Compound, Symmetry, System, Functional, Remark, Result, experimental value
cubic InNi10Co12Si6, "F-43m, no. 216", -, GGA-PBE, -, lattice constant a 11.13 Å, -
NaScBi2Sb2, Pm, -, GGA-PBE, -, lattice constant a 4.622 Å; lattice constant b 4.326 Å; lattice constant c 8.773 Å; density 7.155 g/cm³; mean distance to the nearest neighbour 3.150 Å; β of the conventional cell 105.2 °, -
hexagonal BN, -, -, rev-vdW-DF2, -, lattice constant a 2.512 Å; lattice constant c 6.585 Å; density 2.291 g/cm³; mean distance to the nearest neighbour 1.450 Å; shortest distance from B to another atom 1.450 Å, "a = 2.51, c = 6.7 Å (hexagonal (B12)), density = 2.27 g/cm³ (h-BN)"
MnFeNi6, P4/mmm, -, GGA-PBEsol, -, lattice constant a 3.499 Å; lattice constant c 7.003 Å; density 8.966 g/cm³; mean distance to the nearest neighbour 2.461 Å; shortest distance from Fe to its first shell of neighbours 2.456 Å; longest distance from Fe to its first shell of neighbours 2.474 Å, -
orthorhombic ordered MnGa0.5Al0.5, "Pmmm, no. 47", spins alternating (001) planes, GGA-PBE, -, lattice constant a 2.713 Å; lattice constant b 3.668 Å; lattice constant c 5.449 Å; density 6.325 g/cm³; mean distance to the nearest neighbour 2.657 Å, -
α-CsCl, -, +0.5% biaxial strain in the (111) plane, GGA-PBEsol, -, lattice constant a 4.071 Å; density 4.144 g/cm³; mean distance to the nearest neighbour 3.504 Å; shortest distance from Cl to its first shell of neighbours 3.504 Å; longest distance from Cl to its first shell of neighbours 3.533 Å; strain normal to the (111) plane -0.402 %, "unstrained CsCl (CsCl type, Pm-3m): a = 4.11 Å (form stable below 445 C), density = 3.99 g/cm³ (293 K, X-ray density)"
CaHgOS, P63mc, +0.8% biaxial strain in the (0001) plane, r²SCAN, -, lattice constant a 3.882 Å; lattice constant c 12.28 Å; density 5.984 g/cm³; mean distance to the nearest neighbour 2.311 Å; shortest distance from S to its first shell of neighbours 2.596 Å; longest distance from S to its first shell of neighbours 2.596 Å, -
orthorhombic Al3Mg, "Cmmm, no. 65", -3% biaxial strain in the (001) plane, GGA-PBEsol, -, lattice constant a 5.641 Å; lattice constant b 7.918 Å; lattice constant c 3.029 Å; density 2.584 g/cm³; mean distance to the nearest neighbour 2.820 Å; shortest distance from Mg to its first shell of neighbours 2.820 Å, -
orthorhombic In4Se3, "Pnnm, no. 58", +1.2% biaxial strain in the (001) plane, GGA-PBEsol, -, lattice constant a 12.43 Å; lattice constant b 15.04 Å; lattice constant c 4.107 Å; density 6.024 g/cm³; mean distance to the nearest neighbour 2.724 Å; shortest distance from Se to its first shell of neighbours 2.650 Å, "In4Se3 (orthorhombic layered, Pnnm): a = 15.29, b = 12.307, c = 4.081 Å (powder XRD, on the paper's own axes)"
rhombohedral ordered Zr0.2Ti0.8N, "R-3m, no. 166", -, DFT-LDA, -, lattice constant a 3.003 Å; lattice constant c 36.82 Å; density 6.111 g/cm³; mean distance to the nearest neighbour 2.110 Å; shortest distance from Ti to its first shell of neighbours 2.091 Å; longest distance from Ti to its first shell of neighbours 2.107 Å, -
fcc Ag, -, -, GGA-PBE, -, lattice constant a 4.147 Å; density 10.04 g/cm³; mean distance to the nearest neighbour 2.933 Å; shortest distance from Ag to another atom 2.933 Å, "a = 4.078 Å (fcc, 293 K), density = 10490 kg/m³, or 10.49 g/cm³ (>99% pure)"
tetragonal Nb2TiCN2, "I4mm, no. 107", +1.6% uniaxial strain along [001], GGA-PBE, -, lattice constant a 3.103 Å; lattice constant c 13.38 Å; density 7.059 g/cm³; mean distance to the nearest neighbour 2.159 Å; shortest distance from Nb to its first shell of neighbours 2.195 Å; longest distance from Nb to its first shell of neighbours 2.301 Å, -
tetragonal Al2AgCuSc4, "P4/mmm, no. 123", -1% biaxial strain in the (001) plane, DFT-LDA, -, lattice constant a 4.618 Å; lattice constant c 6.757 Å; density 4.670 g/cm³; mean distance to the nearest neighbour 2.843 Å; shortest distance from Ag to its first shell of neighbours 2.898 Å; longest distance from Ag to its first shell of neighbours 2.898 Å, -
rhombohedral PI3, "R-3, no. 148", at 4 GPa, r2SCAN+D3(BJ), -, lattice constant a 6.700 Å; lattice constant c 18.99 Å; density 5.557 g/cm³; change in volume -22.33 %, "PI3 (hexagonal, P63) at ambient pressure: density = 4.18 g/cm³ (X-ray density)"
orthorhombic NiCoSi2, "Pmn21, no. 31", +3% biaxial strain in the (100) plane, GGA-PBEsol, -, lattice constant a 2.979 Å; lattice constant b 5.320 Å; lattice constant c 5.891 Å; density 6.181 g/cm³; mean distance to the nearest neighbour 2.272 Å; shortest distance from Si to its first shell of neighbours 2.260 Å, -
rhombohedral ordered Sn1.5Ge1.5N4, "R3, no. 146", -, GGA-PBE, -, lattice constant a 10.19 Å; lattice constant c 6.314 Å; density 6.023 g/cm³; mean distance to the nearest neighbour 1.911 Å, -
orthorhombic SnCu2P2Cl2, "Fmm2, no. 42", -1.2% uniaxial strain along [001], PBE+D3(BJ), -, lattice constant a 6.103 Å; lattice constant b 7.923 Å; lattice constant c 11.84 Å; density 4.395 g/cm³; mean distance to the nearest neighbour 2.333 Å; shortest distance from P to its first shell of neighbours 2.128 Å, -
orthorhombic CrZr2Si6, "C222, no. 21", -, GGA-PBE, -, lattice constant a 4.799 Å; lattice constant b 8.535 Å; lattice constant c 6.662 Å; density 4.905 g/cm³; mean distance to the nearest neighbour 2.554 Å; shortest distance from Zr to its first shell of neighbours 2.656 Å, -
Gd3Ag2Al7, R-3m, -, PBE+U, -, lattice constant a 5.593 Å; lattice constant c 26.50 Å, "a = 5.567, c = 26.382 Å (diffraction)"
KLaTiO4, P4/nmm, -, GGA-PBEsol, -, lattice constant a 3.819 Å; lattice constant c 13.42 Å; density 4.921 g/cm³; mean distance to the nearest neighbour 2.110 Å; shortest distance from K to its first shell of neighbours 2.712 Å; longest distance from K to its first shell of neighbours 2.760 Å, "a = 3.841, c = 13.47 Å (298 K, diffraction)"
Mn3Ni9Ga4, P4/mmm, -, GGA-PBE, -, lattice constant a 5.384 Å; lattice constant c 6.617 Å, -
cubic Ge3N4, "I-43d, no. 220", -, GGA-PBEsol, -, lattice constant a 6.808 Å; density 5.766 g/cm³; mean distance to the nearest neighbour 1.848 Å; shortest distance from Ge to its first shell of neighbours 1.848 Å; longest distance from Ge to its first shell of neighbours 1.848 Å, Ge3N4 (phase not stated): density = 5.2 g/cm³
rhombohedral PtSnZrSe6, "R3, no. 146", -, rev-vdW-DF2, -, lattice constant a 6.516 Å; lattice constant c 18.22 Å; density 6.536 g/cm³; mean distance to the nearest neighbour 2.588 Å; shortest distance from Sn to its first shell of neighbours 2.720 Å; longest distance from Sn to its first shell of neighbours 2.751 Å, -
rhombohedral ZrCrCN, "R3m, no. 160", -1.5% biaxial strain in the (0001) plane, GGA-PBEsol, not the ground state, lattice constant a 3.095 Å; lattice constant c 14.74 Å; density 6.894 g/cm³; mean distance to the nearest neighbour 2.118 Å; shortest distance from C to its first shell of neighbours 2.056 Å; longest distance from C to its first shell of neighbours 2.270 Å, -
trigonal VGaC2, "P3m1, no. 156", +2% biaxial strain in the (0001) plane, GGA-PBE, -, lattice constant a 3.372 Å; lattice constant c 15.65 Å; density 4.677 g/cm³; mean distance to the nearest neighbour 1.946 Å; shortest distance from V to its first shell of neighbours 1.794 Å; longest distance from V to its first shell of neighbours 2.035 Å, -
tetragonal PbSn3Ga4, "I-42m, no. 121", at 1 GPa, GGA-PBEsol, -, lattice constant a 7.716 Å; lattice constant c 6.124 Å; density 7.672 g/cm³; mean distance to the nearest neighbour 2.812 Å; shortest distance from Sn to its first shell of neighbours 2.788 Å; longest distance from Sn to its first shell of neighbours 3.062 Å, -
trigonal ordered SnS1.5Se0.5, "P3m1, no. 156", +2% biaxial strain in the (0001) plane, PBE+D3(BJ), -, lattice constant a 3.780 Å; lattice constant c 11.44 Å; density 4.838 g/cm³; mean distance to the nearest neighbour 2.630 Å; shortest distance from S to its first shell of neighbours 2.610 Å; longest distance from S to its first shell of neighbours 2.618 Å, -
hexagonal Mn7Dy3BC, "P63/mmc, no. 194", -, GGA-PBE, -, lattice constant a 5.266 Å; lattice constant c 14.24 Å, -
Ti3NbFe2B, Fd-3m, -, GGA-PBE, -, lattice constant a 11.60 Å, -
trigonal MoAlN2, "P-3m1, no. 164", -, GGA-PBEsol, -, lattice constant a 2.825 Å; lattice constant c 5.272 Å; density 6.881 g/cm³; mean distance to the nearest neighbour 2.054 Å, -
Hf3Zr2N5, C2/m, +4.5% biaxial strain in the (001) plane, GGA-PBE, -, lattice constant a 11.18 Å; lattice constant b 3.363 Å; lattice constant c 7.795 Å; density 10.38 g/cm³; mean distance to the nearest neighbour 2.251 Å; shortest distance from Hf to its first shell of neighbours 2.234 Å, -
tetragonal ordered Hf0.5Zr0.5Se2, "I-4m2, no. 119", +1.5% uniaxial strain along [001], GGA-PBEsol, -, lattice constant a 5.266 Å; lattice constant c 11.09 Å; density 6.325 g/cm³; mean distance to the nearest neighbour 2.633 Å; shortest distance from Zr to its first shell of neighbours 2.637 Å; longest distance from Zr to its first shell of neighbours 2.663 Å, -